{"formula": "SrCaAl2Si2O8F2", "sg": "C2", "case": "-2.25% biaxial strain in the (010) plane, other dimensions held", "xc": "PET-OMAD-S (machine-learned potential)", "elastic strain energy [meV/atom]": 10.80, "average in-plane stress (σxx + σyy)/2 (tensile > 0) [GPa]": -7.285}
{"formula": "ZrSn3O8", "sg": "Pmmm", "xc": "DFT (r2SCAN)", "formation enthalpy [eV per atom]": -2.32}
{"formula": "As1 P2 Sc6 Se3", "sg": "C2/m", "xc": "DFT (r2SCAN)", "mass per unit volume [g/cm^3]": 4.506, "mean nearest-neighbour distance [Å]": 2.676, "a-axis length [Å]": 12.09, "length of lattice vector b [Å]": 5.402, "c [Å]": 7.646, "cell angle beta (conventional cell) [°]": 108.3}
{"formula": "S2 Se4 Zr3", "sg": "R3", "case": "P = 1.5 GPa", "xc": "r2SCAN+D3(BJ)", "a-axis length [Å]": 6.441, "c [Å]": 17.75, "mass per unit volume [g/cm^3]": 5.104, "mean nearest-neighbour distance [Å]": 2.607, "min. Zr–1NN distance [Å]": 2.552, "first-shell Zr bond distance (max.) [Å]": 2.686}
{"formula": "Pd2 Sb2 Y1 Zr1", "sg": "P-3m1", "xc": "DFT (r2SCAN)", "lowest optical phonon frequency at Γ (imaginary shown as negative) [1/cm]": -41.75}
{"formula": "Al1 As1 In1 P1", "sg": "Pmc2_1", "case": "same cell size and shape as InAlPSb", "xc": "DFT (LDA)", "calculated smallest direct gap [eV]": 0.190}
{"formula": "As1 B4 N2 P1", "sg": "P3m1", "case": "P = 12 GPa", "xc": "DFT (LDA)", "calculated E_gap [eV]": 0.00}
{"formula": "Al1 Fe1", "sg": "Cmcm", "experiment": "Al1 Fe1 (Pm-3m): density 5.6 g/cm³", "xc": "DFT (r2SCAN)", "mass per unit volume [g/cm^3]": 5.287, "mean nearest-neighbour distance [Å]": 2.430, "a-axis length [Å]": 2.636, "length of lattice vector b [Å]": 9.310, "c [Å]": 4.240, "average distance from the Al site to its 2 nearest neighbors [Å]": 2.496}
{"formula": "IrCu4Al5", "sg": "P4/m", "xc": "OFR2", "average DOS within approximately ±0.2 eV of the Fermi level [states/eV per atom]": 0.244}
{"formula": "Nb1 Pt2", "sg": "Immm", "xc": "optB86b-vdW", "average DOS within approximately ±0.2 eV of the Fermi level [states/eV per atom]": 0.561, "average vF [10⁵ m/s]": 6.065}
{"formula": "Ca2BN2Cl", "sg": "R-3m", "experiment": "Ca2BN2Cl (Pnma): band gap 3.99 eV (powder, diffuse reflectance)", "xc": "PBE0", "calculated smallest direct gap [eV]": 5.250}
{"formula": "SrHOBr", "sg": "P63mc", "xc": "DFT (r2SCAN)", "calculated smallest direct gap [eV]": 5.120}
{"formula": "As3 Mg1 O6 Rb1", "sg": "R3", "xc": "PBEsol+D3", "mean atomic volume [Å3/atom]": 17.4}
{"formula": "F3 Pd1", "sg": "R-3c", "case": "shear strain of +5.4% between the [1-100] and [11-20] directions", "xc": "r2SCAN+SOC", "calculated E_gap [eV]": 0.00}
{"formula": "La1 Na3 O3", "sg": "Pm-3m", "xc": "DFT-PBEsol", "formation enthalpy [eV per atom]": -2.09}
{"formula": "Sr3Al2As4", "sg": "C2/c", "case": "-0.75% biaxial strain in the (100) plane", "xc": "DFT (r2SCAN)", "elastic strain energy [meV/atom]": 0.997, "average in-plane stress (σxx + σyy)/2 (tensile > 0) [GPa]": -0.806}
{"formula": "Ga1 H4 In1 Na2", "sg": "Amm2", "case": "+1.6% axial strain in the [001] direction", "xc": "hybrid DFT (HSE06)", "remark": "without LO-TO splitting", "maximum zone-center phonon frequency (no LO-TO splitting) [1/cm]": 1641}
{"formula": "CrB-type YSi", "xc": "CHGNet 0.3.0 (machine-learned potential)", "remark": "without LO-TO splitting", "maximum zone-center phonon frequency (no LO-TO splitting) [1/cm]": 238}
{"formula": "Ga2 In2 P1 Sb3", "sg": "R3m", "xc": "hybrid DFT (HSE06)", "formation enthalpy [eV per atom]": -0.24}
{"formula": "O6 Sr1 V2", "sg": "C2/m", "xc": "DFT-PBEsol", "low-frequency dielectric constant": 11.2}
{"formula": "TlInS", "sg": "Cmcm", "xc": "hybrid DFT (HSE06)", "average DOS within approximately ±0.2 eV of the Fermi level [states/eV per atom]": 0.102}
{"formula": "Ca3 O6 Sc2", "sg": "I4/mmm", "xc": "DFT (LDA)", "mh* (harmonic average over directions) [m₀]": 1.157}
{"formula": "HfPd5", "sg": "Cmmm", "case": "on the lattice of VPd5", "xc": "DFT-PBEsol", "average DOS within approximately ±0.2 eV of the Fermi level [states/eV per atom]": 0.439}
{"formula": "Ag1 O2 Sb1", "sg": "C2/c", "xc": "r2SCAN+D4", "remark": "without LO-TO splitting", "maximum zone-center phonon frequency (no LO-TO splitting) [1/cm]": 633}